Computed values

compound & space group & system & functional & remark & result & measured \\
\hline
Zn5Te4S & Imm2 & - & r²SCAN & - & K_0 53 GPa & - \\
Sc4Ga4O11 & P1 & - & the Bethe-Salpeter equation (on r2SCAN's bands) & - & BSE binding energy of the lowest singlet exciton 0.442 eV; singlet–triplet exchange splitting of the lowest exciton 389.5 meV; f_osc (first bright exciton, optimal polarization) 3.7 per nm³; total oscillator strength density of the lowest-lying bright exciton 1.22 per nm³; E(first non-dark singlet) − E(S_1) 0.000 meV; energy of the first bright exciton relative to the lowest singlet exciton 0.000 meV & - \\
YSbSe3 & P21/m & - & r2SCAN+rVV10 & - & crystallographic density D_x 5.24 g/cm^3; decomposition energy (negative if stable) 30 meV/atom; atomization energy per atom 4.26 eV/atom & - \\
ZnAlSbTe & R3m & - & a model fitted to full electron-phonon transport (PBEsol, on bands fitted to HSE06's, with spin-orbit coupling) & not converged & optimized power factor S²σ for electron doping (directional mean, model calibrated on full matrix elements) 11 μW/(cm K²) & - \\
Cu2ZnGeTe2S2 & Fmm2 & - & r2SCAN+rVV10 & - & K_0 68 GPa & - \\
Ga4As3P & P-43m & - & HSE & - & computed band gap E_g 1.8 eV & Ga4As3P (alloy, F-43m): band gap = 1.72 eV (film, photoluminescence) \\
BaTiOF4 & Pbcm & - & HSE & - & total (electronic + ionic) dielectric constant 18 & - \\
CaAu2In & P63/mmc & - & r²SCAN & - & K_0 77 GPa & - \\
Ta2Ru & I4/mmm & wavelength: 633, thickness: 10 & GGA-PBEsol & - & mean absorption cross section per unit volume of a small sphere in water at wavelengths from 400 to 700 nm 8.3 μm² per μm³; mean absorption cross section per unit volume of a small sphere in water at wavelengths from 700 to 1350 nm 4.8 μm² per μm³; average interband ε_2 from 800 to 2500 nm 42.0 & - \\
TiNbAlC & P63mc & spin-orbit: if heavy & r²SCAN & - & Allen-Dynes logarithmic average frequency ω_ln (r2SCAN, any SOC correction included) 30.7 meV; λ⟨ω²⟩ (r2SCAN, with any SOC correction) 344 meV² & - \\
MgCd3Te4 & Amm2 & - & HSE06 with independent particles, at long wavelengths & - & HSE06 independent-particle birefringence in the long-wavelength limit 0.003; independent-particle refractive index n(λ → ∞) from the HSE06 band structure 2.49 & - \\
CaS3 (calcium trisulfide) & Aea2 & plane: (0 0 1), donors: 10, acceptors: 10, bias: 0.3, permittivity: 9.74 & Kwant, on bands from HSE06 with spin-orbit coupling & with a chosen permittivity of 9.74 & tunnelling current density under 0.3 V reverse bias 0.4 log₁₀ of A/cm²; zero-bias tunneling resistance 0.8 log₁₀ of Ω cm²; peak tunnelling current density under forward bias -2.7 log₁₀ of A/cm² & - \\